ScSbNi2O6 (space group R3), -1.5% biaxial strain in the (11-20) plane; PBEsol+SOC (remark: not the ground state); largest spin moment on one atom 1.543 μB; largest orbital moment on one atom, in size 0.133 μB; vs experiment: unstrained ScSbNi2O6 (trigonal corundum-related Ni3TeO6 type, R3): ordered moment 1.87 μB (for Ni, 1.7 K, neutron powder diffraction)
nickel gallium oxide (NiGa₂O₄) (space group P3̄m1); TASK; largest spin moment on one atom 1.702 μB
MnFr₂Cl₆ (space group Fm3̄m); MGGAC; largest spin moment on one atom 3.122 μB
InCuTi₂ (space group P4/mmm); HSE (remark: doubtful); largest spin moment on one atom 0.888 μB
Cu₃BaO₄ (space group Cmmm), uniaxial strain ε = +4.5% along [001]; r²SCAN; largest spin moment on one atom 0.566 μB; energy relative to the unstrained cell 5.779 meV/atom; uniaxial stress, positive in tension 2.719 GPa
CrCdInF6 (space group P312); r²SCAN; largest spin moment on one atom 2.561 μB
NiSnF6 (space group R-3), -1% uniaxial strain along [0001]; r²SCAN; largest spin moment on one atom 1.773 μB; energy relative to the unstrained cell 0.250 meV/atom; uniaxial stress, positive in tension -0.619 GPa
Ba2OsBiO6 (space group R-3), at 1.5 GPa; AM05 (remark: not the ground state); largest spin moment on one atom 1.969 μB
Fe₂Rb₃CsO₄ (space group Amm2); r²SCAN (remark: doubtful: two programs disagree under PBEsol); largest spin moment on one atom 3.102 μB
Sn₂FeLiO₆ (space group R3); PBEsol+SOC (remark: not the ground state); largest spin moment on one atom 3.993 μB; largest orbital moment on one atom, in size 0.018 μB
VMgCaI₆ (space group P312), (0001)-plane biaxial strain: +2%; r2SCAN+D3(BJ)+SOC; largest spin moment on one atom 2.669 μB; largest orbital moment on one atom, in size 0.013 μB
MnK₂Cl₄Br₂ (space group I4/mmm), (001)-plane biaxial strain: +1.2%; DD-r2SCANH; largest spin moment on one atom 3.526 μB